Crystal	Symmetry	Case	Theory	Remark	Volume [Å³ per atom]	lab value
NaBrO3	P213	-	optB88-vdW	-	15	volume 15.09 Å³/atom (diffraction)
orthorhombic CaSnO3	-	-	BLYP	-	13	volume 12.42 Å³/atom (diffraction)
K2Mn(SO4)2·2H2O	P-1	-	r2SCAN+D4	-	12	volume 11.94 Å³/atom (diffraction)
cubic perovskite BaIrO3	-	-	BEEF-vdW	-	14	volume 13.79 Å³/atom (diffraction)
CaMgSi	Pnma	-	HSE06	-	23	volume 22.68 Å³/atom (100 K, diffraction)
C15 NdIr2	-	-	r2SCAN0	-	18	volume 18.33 Å³/atom (diffraction)
yttrium gallium garnet (Y3Ga5O12)	-	-	LDA	-	11	volume 11.55 Å³/atom (diffraction)
2H-SnS2	P-3m1	geometry: r2SCAN-rVV10	AFQMC	in a supercell of 9 atoms, carried to the infinite crystal by the RPA	23	-
half-Heusler LiCdP	F-43m	-	rev-vdW-DF2	-	19	-
tetragonal KN3	I4/mcm	-	HSE06	-	17	volume 16.62 Å³/atom (diffraction)
antifluorite Rb2O	-	-	PBE	-	27	volume 25.52 Å³/atom (diffraction)
Ag2PdO2	Immm	-	LDA	-	13	volume 13.56 Å³/atom (diffraction)
KSb5S8	Pc	-	LDA	-	24	-
K3NaSn3Se8	P4/nbm	-	B3LYP	-	34	-
FeB-type YPt	-	-	LAK	-	23	-
rocksalt CsH	-	-	PET-OMATPES (a learned potential that was trained on r2SCAN), at its own relaxed structure and not DFT's	-	33	volume 32.40 Å³/atom (diffraction)
cubic Laves phase LaPt2	-	-	revTPSS	-	19	volume 19.63 Å³/atom (diffraction)
rocksalt ScN	-	-	r2SCANh	-	11	volume 11.39 Å³/atom (diffraction)
BaMn2P2	I4/mmm	-	BLYP	-	22	volume 21.29 Å³/atom (diffraction)
cubic SiP2O7	Pa-3	-	BEEF-vdW	-	12	SiP2O7 (P21/c): volume 11.01 Å³/atom (diffraction)
bcc Fe	-	-	r2SCAN+D4	-	12	volume 11.64 Å³/atom (10 K, diffraction)
Ca2MgSi2O7	P-421m	-	revPBE+D3	-	13	volume 12.81 Å³/atom (diffraction)
orthorhombic LuFeO3	Pnma	-	optB88-vdW	-	11	volume 10.94 Å³/atom (diffraction)
Heusler Pd2HfGa	-	-	r2SCAN+D4	-	16	-
CsSbSe2	P21/c	-	MS2	-	36	volume 35.65 Å³/atom (diffraction)
ilmenite (FeTiO3)	-	-	PBE+U	-	11	volume 10.53 Å³/atom (diffraction)
corundum-type Cr2O3	-	-	HSE06+D3	-	9	volume 9.62 Å³/atom (diffraction)
LaRh	Cmcm	-	r2SCAN+D4	-	23	-
Ba4Ge3S9Cl2	P63	-	r2SCAN	-	29	volume 27.96 Å³/atom (293 K, diffraction)
rhombohedral perovskite LaAlO3	-	-	LAK	-	11	volume 10.85 Å³/atom (diffraction)
CsDyCdSe3	Cmcm	-	RPBE	-	35	volume 31.00 Å³/atom (153 K, diffraction)
bixbyite In2O3	Ia-3	-	revPBE	-	14	volume 12.94 Å³/atom (diffraction)